Calculated properties

[r2SCAN] MgZn2Te3 (C2221): ΔHf = -0.72 eV/atom
[optB88-vdW] In2 O1 Si1 (Fdd2): calculated Eg = 0.00 eV
[r2SCAN] Al3 Ga2 In1 P6 (1 0 0) surface (C2), film thickness 11.7 Å: ionization potential = 5.84 eV
[r2SCAN] 6R-TaSe2 (R3m), Ru substituting for Ta (site 1 of 2), 1 in 8 (remark: doubtful: the cells may differ in a second way, such as a distortion that only some of them made, so their differences needn't come from the stated change): near-Fermi-level density of states (DOS, window half-width ≈ 0.4 eV) = 0.404 states/eV per atom
[PET-OMat-S (machine-learned potential)] Co3 Ge2 Ni1 Si2 Ti2 (C2): Voigt–Reuss–Hill shear modulus = 57.69 GPa, VRH-averaged elastic modulus E = 154.6 GPa, highest Gamma-point phonon wavenumber of the calculated cell = 455.6 1/cm, enthalpy of mixing ΔH_mix from the C222 end members Ti₂Co₃NiSi₄ and Ti₂Co₃NiGe₄ = 1.475 meV/atom, Poisson's ratio νH in the Hill approximation = 0.340, longitudinal sound velocity vl (polycrystalline) = 6.015 km s⁻¹
[LDA (VWN)] Fe1 Mn1 Ta2 (1 1 0) surface (Fm3̄m), film thickness 4.3 Å: magnetic moment per atom = 0.24 μ_B/atom
[PET-OMat-S (machine-learned potential)] Cu1 Mn1 Se2 Tl1 (I4̄m2), Bi at the Mn position (Bi_{Mn}), 1 in every 5 substituted (remark: not the ground state): substitution energy = 1.39 eV
[r2SCAN] Ge11 Si1 (Pm), neutral vacancy on the Si sublattice (V_{Si}), calculated in a cell of 48 atoms: calculated energy of the lowest unoccupied state relative to the highest occupied state = 0.000 eV
[PET-OMAD-S (machine-learned potential)] Sc1 Zn2 (101̄0) surface (P6₃/mmc), film thickness 4.5 Å: specific surface energy = 1.38 J m-2
[r2SCAN] I1 Na1 O4 (C2/c), Ca at the Na position (Ca_{Na}), 1 in every 4 substituted: calculated energy of the lowest unoccupied state relative to the highest occupied state = 0.000 eV
[PBEsol] Al5 Nb1 Pt1 W1 (Pmm2): mean atomic volume = 15.2 Å³ per atom
[LDA] Fe (0 0 1) surface (Fm3̄m), film thickness 10.2 Å (remark: doubtful): WF = 5.12 eV; vs measured: Fe (Im-3m): work function = 4.67 eV ((001) face)
[PET-MAD-S 1.6 (machine-learned potential)] In1 Sb1 Sn1 (R3m): Voigt–Reuss–Hill shear modulus = 13.45 GPa, VRH-averaged elastic modulus E = 34.97 GPa, elastic modulus C11 = 49.78 GPa, elastic modulus C12 = 21.84 GPa, elastic modulus C13 = 20.63 GPa, elastic modulus C33 = 38.72 GPa
[SG4] Cu3 Mo1 Te4 (P4̄3m), Se at the Te position (Se_{Te}), 1 in every 16 substituted: near-Fermi-level density of states (DOS, window half-width ≈ 0.4 eV) = 0.638 states/eV per atom
[optB86b-vdW] La2 O9 W2 (P1̄), Sc at the W position (Sc_{W}) (5-fold site), 1 in every 4 substituted: net μ_spin per cell = 3.001 Bohr magnetons, largest atomic spin magnetic moment = 0.579 Bohr magnetons
[PBEsol] Mg4 Rb1 Sb3 (R3̄m), In at the Mg position (In_{Mg}) (4-fold site), 1 in every 16 substituted (remark: doubtful): net μ_spin per cell = 0.338 Bohr magnetons, largest atomic spin magnetic moment = 0.052 Bohr magnetons